{"compound": "Pb5Mg2S4Se3", "space_group": "R3m, #160", "method": "PET-OMat-S (machine-learned potential)", "volume [A^3/atom]": 25.6}
{"compound": "Li2NaO9", "space_group": "Imm2, #44", "method": "DFT-r2SCAN", "mean density of states in a window of roughly ±0.4 eV centred on E_F [states/eV per atom]": 0.250, "frequency of the highest optical mode at Γ in the computed cell [cm-1]": 1103, "mixing enthalpy with respect to Imm2 LiO3 and Imm2 NaO3 [meV per atom]": 1.764}
{"compound": "MnTiBaP2O", "space_group": "Pmmm, #47", "system": "constrained to the BaTiMnAs2O lattice", "method": "DFT-r2SCAN", "total magnetic moment per atom [μB/atom]": 0.57}
{"compound": "AgAu2W", "space_group": "P4/mmm, #123", "method": "PET-MAD-S 1.6 (machine-learned potential)", "stiffness matrix element C44 [GPa]": 50.04, "Poisson's ratio ν_H in the Hill approximation": 0.369, "isotropic aggregate V_P [km/s]": 3.422, "shear sound speed (polycrystalline) [km/s]": 1.557, "θ_D from elastic constants [K]": 203.4}
{"compound": "Zn2CaP2", "space_group": "P-3m1, #164", "system": "+1.5% uniaxial deformation along [11-20]", "method": "DFT-r2SCAN", "lowest zone-centre optic mode frequency (negative when imaginary) [cm-1]": 90.86, "average κ_L at 300 K [W m-1 K-1]": 6.301, "300 K lattice thermal conductivity (LTC) transverse to the c axis [W m-1 K-1]": 6.966, "κ_ph ∥ c at 300 K [W m-1 K-1]": 4.971, "average lattice thermal conductivity of the isotopically pure crystal at 300 K [W m-1 K-1]": 6.502, "measured": "unstrained Zn2CaP2 (P-3m1): thermal conductivity = 3.3 W/(m K) (295 K, experimental lattice thermal conductivity)"}
{"compound": "WZn", "space_group": "P21/m", "method": "r²SCAN+rVV10", "remark": "doubtful", "average electron speed at the Fermi level [10⁵ m/s]": 5.175}
{"compound": "Hf3Si3N8", "space_group": "R-3m", "method": "DFT-r2SCAN", "directionally averaged hole effective mass (harmonic mean) [m_e]": 0.652}
{"compound": "AuAgCo2Ca2Ge4", "space_group": "C222, #21", "method": "DFT-PBEsol", "remark": "not the ground state", "mean density of states in a window of roughly ±0.4 eV centred on E_F [states/eV per atom]": 0.630, "spin polarization P close to the Fermi level [%]": -22.05, "G_VRH [GPa]": 39.64, "VRH Young's modulus [GPa]": 104.0, "frequency of the highest optical mode at Γ in the computed cell [cm-1]": 245.2, "largest atomic spin magnetic moment [μ_B]": 1.084}